Computed values

| compound | symmetry | case | theory | remark | result | experiment |
|---|---|---|---|---|---|---|
| LaScO3 | R-3c | - | PBEsol | - | density 5.889 g/cm³; mean distance to the nearest neighbour 2.134 Å; lattice constant a 5.740 Å; lattice constant c 13.75 Å; mean distance from Sc to its 6 nearest neighbours 2.083 Å | LaScO3 (perovskite, Pnma): density = 5.786 g/cm³ (from unit-cell volume) |
| alpha-O3Ti2 | - | - | MACE-MPA-0 (machine-learned potential) | - | volume 10.6 Å³ per atom | volume = 10.53 Å³/atom (diffraction) |
| MoSiC2 | P-4m2 | P substituting for Mo, 1 in 8 | PBE | - | density of states within about 0.4 eV of the Fermi level 0.616 states/eV per atom | - |
| 2H-MoSe2 | - | W replacing Mo (W_Mo), 1 in 8 | TPSS | doubtful: it includes the strain energy of another functional's geometry | substitution energy 0.38 eV | - |
| AgBiS | No. 62 | Cl replacing S (Cl_S), 1 in 8 | PBE | - | substitution energy -0.10 eV | - |
| Mn2S4Si olivine | - | Au replacing Mn (Au_Mn) (site 2 of 2), 1 in 8 | PBEsol | - | lattice constant a 12.58 Å; lattice constant b 7.241 Å; lattice constant c 5.875 Å; mean distance from the doped site to its 6 nearest neighbours 2.656 Å; change in volume per atom -0.136 % | - |
| WN | P63mc | (10-10) surface, 5.0 Å film | PBEsol | - | mean distance to the nearest neighbour 1.914 Å; distance between the film's outermost nuclei 3.460 Å; shortest distance between two atoms 1.914 Å | - |
| Be2TeSe | P-4m2 | - | PBE | - | mean electron effective mass 0.33 electron masses | - |
| AsCuGaPt | No. 156 | (11-20) surface, 3.8 Å film | PBE | - | density of states within about 0.2 eV of the Fermi level 0.534 states/eV per atom | - |
| CrN | No. 187 | (11-20) surface, 6.6 Å film | PBEsol | doubtful | theoretical band gap 0.00 eV | - |
| TiAl2 | - | (010) film, about 12 Å thick, with Ir for the outermost Al | PBE | - | density of states within about 0.2 eV of the Fermi level 0.776 states/eV per atom | - |
| Si4TiV | No. 12 | - | PBEsol | - | formation energy -0.52 eV per atom | - |
| Ge | P43212 | (001) surface, 7.2 Å film, hydrogen-capped | HSE06 | - | electron affinity 3.47 eV | - |
| ordered In0.75Ga0.25Se | No. 156 | neutral native Ga interstitial (Ga_i), 32-atom cell, from the pure elements | PET-OMAD-S (machine-learned potential) | doubtful: it includes the strain energy of another functional's geometry | formation energy 0.86 eV | - |
| TaGa2Al | - | (100) film, about 8 Å thick, with Tl for the outermost Al | PBE | - | density of states within about 0.2 eV of the Fermi level 0.566 states/eV per atom | - |
| HgS | P63mc | (10-10) surface, 11.0 Å film | HSE06 | - | electron affinity 4.89 eV | - |